{"formula": "Ca₄GeN₄", "sg": "P2₁/c, no. 14", "xc": "DFT-PBEsol", "volume [Å^3/atom]": 15.1}
{"formula": "ZnSiN₂", "sg": "P3m1, no. 156", "xc": "DFT-PBE", "volume [Å^3/atom]": 10.7}
{"formula": "paraelectric TaLiO₃", "case": "4 GPa", "xc": "DFT-PBEsol", "volume [Å^3/atom]": 10.4, "experimental value": "TaLiO3 (R3c) at ambient pressure: volume 10.57 Å³/atom (293 K, diffraction)"}
{"formula": "CaTi2O4-type Al₂MgO₄", "xc": "DFT-PBEsol", "volume [Å^3/atom]": 8.6, "experimental value": "Al2MgO4 (Fd-3m): volume 9.87 Å³/atom (diffraction)"}